## tin dioxide in No. 180
LDA results
volume: 21.8 Å³ per atom
lab value: SnO2 (P42/mnm): volume 11.91 Å³/atom (diffraction)

## NaVS2 in No. 164
r2SCAN results
volume: 18.3 Å³ per atom
lab value: NaVS2 (R3m): volume 16.98 Å³/atom (diffraction)

## ZrNiSi2 in No. 31, +1% biaxial strain in the (001) plane
MACE-MPA-0 (machine-learned potential) results
volume: 14.4 Å³ per atom

## aluminum tantalate in No. 36, at 5 GPa
PET-OMat-S (machine-learned potential) results
volume: 11.8 Å³ per atom
lab value: AlTaO4 (C2/m) at ambient pressure: volume 11.73 Å³/atom (diffraction)

## Pt2Ni2SiGe3 in Pm, +1.2% uniaxial strain along [010]
PET-OMat-S (machine-learned potential) results
volume: 15.1 Å³ per atom

## RuNiCu2 in R3m
MACE-MPA-0 (machine-learned potential) results
volume: 12.4 Å³ per atom

## Fe3Co4Ni2Ge3 in No. 164
PBE results
volume: 11.8 Å³ per atom

## Ca2LaFeO6 in No. 148
PET-OMat-S (machine-learned potential) results
volume: 13.7 Å³ per atom

## 3R-MoSSe in No. 160
rev-vdW-DF2 results
volume: 19.2 Å³ per atom

## La2CoTiO6 in No. 123
MACE-MPA-0 (machine-learned potential) results
volume: 12.3 Å³ per atom

## 2H-tin disulfide in No. 164
r²SCAN+D3(BJ)-ATM results
volume: 23.2 Å³ per atom

## zinc selenide in No. 194
MACE-MPA-0 (machine-learned potential) results
volume: 19.4 Å³ per atom
lab value: ZnSe (F-43m): volume 22.76 Å³/atom (diffraction)

## Zr3O in No. 155, -1% uniaxial strain along [11-20]
SevenNet-0 (machine-learned potential) results
volume: 18.2 Å³ per atom
lab value: unstrained Zr3O (R-3c): volume 17.83 Å³/atom (diffraction)

## AlB7P8 in Imm2
LDA results
volume: 16.3 Å³ per atom

## Co2Ni in P4/nmm
EAM (force field) results
volume: 11.1 Å³ per atom

## MgCd4ZnS6 in No. 156, -1.2% biaxial strain in the (10-10) plane
PBEsol results
volume: 23.2 Å³ per atom